r2SCAN+U predicts that Ni2InGaO5 (space group P1) has a computed band gap of 1.84 eV. r2SCAN predicts that orthorhombic CeYPaO6 (space group Cmmm) has a computed band gap of 2.14 eV. When MgF2 (P42/mnm) is measured, the band gap is 12.4 eV (reflectance). HSE06 gives cubic MgF2 (space group Pn-3m) a computed band gap of 8.56 eV. Measurements on SnSe (orthorhombic, Pnma) find a band gap of 0.9 eV. r2SCAN+rVV10 predicts that rock-salt SnSe (space group Fm-3m) (remark: without spin-orbit coupling) has a computed band gap of 0.00 eV. HSE06 predicts that monoclinic La2HfO5 (space group P2_1/c) has a computed band gap of 5.65 eV. r2SCAN+U predicts that monoclinic BiWO4 (space group P2_1/c) has a computed band gap of 1.07 eV. r2SCAN+rVV10 predicts that rhombohedral Pb2AsI (space group R-3m) has a computed band gap of 0.00 eV. When Mg2Ge2O4(O2) (Pbca) is measured, the optical gap is 5.68 eV (polycrystal, 295 K, diffuse reflectance). DD-RSH-CAM with spin-orbit coupling predicts that Mg2Ge2O4(O2) (space group Pmma) has a computed band gap of 5.84 eV. HSE06 gives Ac2NI3 (space group C2/m) a computed band gap of 2.14 eV. HSE06 predicts that cubic K2SrSi4 (space group P2_13) has a computed band gap of 2.24 eV. HSE06 gives cubic PtSO4 (space group Im-3m) a computed band gap of 2.41 eV. B3LYP gives Rb4NaGeO3(NH)(NH2) (space group P-1) a computed band gap of 3.17 eV.